Simulation summary

We ran HSEsol on NaBaP (space group P6_3/mmc) and found that its volume per atom is 27.6 Å³/atom. When NaBaP (P-62m) is measured, the volume is 28.37 Å³/atom (diffraction).
We ran DFT (r2SCAN) on Sr2NiFeN2 (space group P4_2/mnm) and found that its volume per atom is 17.2 Å³/atom.
We ran r²SCAN+U on ordered Ba0.25Sr0.75CoO3 (space group Pmm2) and found that its volume per atom is 12.3 Å³/atom.
We ran DFT (r2SCAN) on NaGeB3 (space group Amm2) and found that its volume per atom is 12.5 Å³/atom.
We ran DFT (r2SCAN) on MoIrBe (space group Pnma) and found that its volume per atom is 12.6 Å³/atom.
When CoScF6 (space group P2_1/c) is calculated with r²SCAN+U, the volume per atom is 13.5 Å³/atom.
We ran DFT (PBE) on Li3HS (space group P6_3/mmc) and found that its volume per atom is 13.9 Å³/atom.
We ran DFT (r2SCAN) on ordered Ba0.5Ca0.5TiN2 (space group P4/nmm) and found that its volume per atom is 14.8 Å³/atom.
When KTl2GaF6 (space group Fm-3m) is calculated with hybrid DFT (HSE06), the volume per atom is 17.6 Å³/atom.
We ran r²SCAN+U on Ca5Fe3O8 (space group F222) and found that its volume per atom is 12.4 Å³/atom.
When ordered Rb0.75Li0.25BeAs (space group Cm) is calculated with r²SCAN+rVV10, the volume per atom is 24.7 Å³/atom.
We ran DFT (r2SCAN) on CoSiSb (space group Pmn21) and found that its volume per atom is 16.6 Å³/atom.